Calculated properties

Task: estimate the HISS result for RbLiTeF6 (space group #149).
Answer: calculated smallest direct gap 5.857 eV

Task: estimate the B3LYP result for In2Ga4PAs5 (space group #25).
Answer: calculated smallest direct gap 0.790 eV

Q: What does HSE06 give for CsK3Se2 (space group #115)?
A: The calculated smallest direct gap is 2.836 eV.

Task: estimate the rMS-RPBEl result for Y3ScC2S2 (space group #156).
Answer: calculated smallest direct gap 0.501 eV

Task: estimate the HLE16 result for Li2BeSi (space group F-43m).
Answer: calculated smallest direct gap 1.353 eV

As measured, unstrained Ga0.2In0.8P (alloy, F-43m) has a band gap of 1.54 eV (single crystal, 300 K, direct, absorption).
Q: What does optB86b-vdW give for In4GaP5 (space group #82) (uniaxial [100] strain of -3%)?
A: The calculated smallest direct gap is 0.623 eV.

Q: What does SCAN0 give for Mg4ZnS3Se2 (space group #160) ((0001)-plane biaxial strain: +1%)?
A: The calculated smallest direct gap is 4.238 eV.

Task: estimate the HSE06 result for CdSb2PbO6 (space group #146).
Answer: calculated smallest direct gap 2.579 eV

Q: What does evGW0@PBEsol give for PdPbCl6 (space group #166)?
A: The calculated smallest direct gap is 2.812 eV.

Q: What does OFR2 give for HfSnPtS6 (space group #156)?
A: The calculated smallest direct gap is 1.516 eV.

Task: estimate the HISS result for BSeCl (space group #38) (uniaxial [010] strain of +1%).
Answer: calculated smallest direct gap 3.356 eV

Task: estimate the rSCAN result for RbNa2H3 (space group #71) (uniaxial [001] strain of -0.75%).
Answer: calculated smallest direct gap 3.574 eV

Q: What does HSE06 give for CaSrZnN2 (space group #107)?
A: The calculated smallest direct gap is 1.729 eV.

Q: What does PBE0-1/3 give for SnCdTe2 (space group #156)?
A: The calculated smallest direct gap is 1.354 eV.

Task: estimate the r2SCAN+D3(BJ) result for NaAuS2 (space group #127).
Answer: calculated smallest direct gap 1.227 eV

Q: What does r²SCAN give for BaSnF6 (space group #225) (+1.6% biaxial (001) strain at constant perpendicular cell length)?
A: The calculated smallest direct gap is 6.648 eV.

Q: What does PBEsol+D3(BJ) give for Cd5STe4 (space group #82)?
A: The calculated smallest direct gap is 0.554 eV.

Task: estimate the HSE06 result for Cd4S3Se (space group #8).
Answer: calculated smallest direct gap 1.831 eV

Task: estimate the TASK result for Cu2GaBTe4 (space group #82) (uniaxial [100] strain of +1%).
Answer: calculated smallest direct gap 1.495 eV

Experimentally, CsTaN2 (Fd-3m) has a band gap of 2.2 eV (powder, diffuse reflectance).
Task: estimate the GGA-PBEsol result for CsTaN2 (space group I-42d).
Answer: calculated smallest direct gap 2.293 eV

Q: What does GGA-PBEsol give for CsRb2InBr3Cl (space group #6)?
A: The calculated smallest direct gap is 3.224 eV.

Task: estimate the DD-r2SCANH result for LiReO4 (space group #82).
Answer: calculated smallest direct gap 8.930 eV

Task: estimate the GGA-PBEsol result for matlockite-type BaFCl (space group #129) ([001], [110] shear strain component = +1.2%).
Answer: calculated smallest direct gap 5.216 eV

Experimentally, MgZnO2 (alloy, P63mc) has a band gap of 4.5 eV (film).
Task: estimate the HSE06 result for MgZnO2 (space group #129) (uniaxial [100] strain of +1.5%).
Answer: calculated smallest direct gap 4.642 eV

Q: What does HSE06 give for YInI4 (space group #12)?
A: The calculated smallest direct gap is 1.808 eV.

Task: estimate the HSE06 result for VCoSi (space group #216) (+2.4% biaxial (001) strain at constant perpendicular cell length).
Answer: calculated smallest direct gap 1.766 eV

Task: estimate the HSE06 result for LaCuSnS3 (space group #11) ((001)-plane biaxial strain: +1%).
Answer: calculated smallest direct gap 2.279 eV

Q: What does HSE06 give for CaAgAsO4 (space group Cmcm)?
A: The calculated smallest direct gap is 4.099 eV.

Q: What does r²SCAN give for Li2AgCl3 (space group #71)?
A: The calculated smallest direct gap is 3.787 eV.

Q: What does r2SCAN0 give for ZrSiC2 (space group #156) (+2.4% biaxial (0001) strain at constant perpendicular cell length)?
A: The calculated smallest direct gap is 2.427 eV.

Q: What does HSE06 give for Ba4AsSe2F (space group #10)?
A: The calculated smallest direct gap is 1.362 eV.

Task: estimate the r²SCAN result for PbSiS2Se2 (space group #5).
Answer: calculated smallest direct gap 0.930 eV